Formula & Space group & System & measured & Functional & Remark & Result \\
\hline
monoclinic ordered NbAs0.5P0.5 & Pc & under 6 GPa & - & DFT (PBE) & - & V/N 16.3 A^3/atom \\
monoclinic hafnium oxide & - & - & volume 11.53 Å³/atom (diffraction) & DFT (r2SCAN) & - & V/N 11.4 A^3/atom \\
Ni2AsSb & Cm & - & - & DFT (LDA) & - & density of states within about 0.4 eV of the Fermi energy 0.505 states/eV per atom \\
tetragonal SrPbTi2O6 & I-42m & - & - & DFT (PBE) & doubtful & hole conductivity effective mass (directional harmonic mean) 1.018 m_0 \\
HfZrV2O8 & Pm & - & - & PET-OMat-S (machine-learned potential) & without LO-TO splitting & ω_max(Γ) 937 cm^-1 \\
hexagonal Nb3Te4 & P6_3/m & under uniaxial strain of -3% in the [1-100] direction & - & DFT (PBE) & - & density of states within about 0.4 eV of the Fermi energy 0.453 states/eV per atom; strain energy per atom 4.893 meV atom⁻¹; σ (uniaxial, tension positive) -1.939 GPa \\
orthorhombic ordered Cd0.5Hg0.5S0.5Se0.5 & Pmm2 & - & - & DFT (r2SCAN) & - & compression modulus 55 GPa \\
Ba3RhNbO7 & I4mm & - & - & DFT (LDA) & doubtful: it includes the strain energy of another functional's geometry & enthalpy of formation -2.76 eV atom⁻¹ \\
tetragonal Fe2CoNi & P4/mmm & under uniaxial strain of +0.5% in the [001] direction & - & LAK & - & calculated E_gap 0.00 eV \\
brookite titanium dioxide & - & biaxial ε∥ = -4.5%, (001) plane & - & PET-OMat-S (machine-learned potential) & - & strain energy per atom 44.48 meV atom⁻¹; mean in-plane normal stress in the tension-positive convention -14.38 GPa \\
TaNbN2 & P2/m & - & - & PET-OMAD-S (machine-learned potential) & - & compression modulus 305 GPa \\
trigonal ordered GaTe0.25Se0.25S0.5 & P3m1 & - & - & PBE+D3(BJ) & - & V/N 24.3 A^3/atom \\
antiperovskite Mn3GaC & Pm-3m & - & a = 3.894 Å (295 K) & DFT (PBE) & - & unit cell dimension a 3.806 Å; theoretical density 7.425 g/cc; mean NN distance 2.061 Å \\
tetragonal ordered In0.5Ga2.5AsN4 & P-42m & - & - & DFT (r2SCAN) & - & V/N 12.9 A^3/atom \\
orthorhombic ordered Hf0.25Ti0.75O2 & Cmmm & - & - & hybrid DFT (HSE06) & - & calculated minimum direct band gap 3.592 eV \\
rhombohedral BaAg2Pb & R-3m & - & - & PET-OMat-S (machine-learned potential) & - & enthalpy of formation -0.22 eV atom⁻¹ \\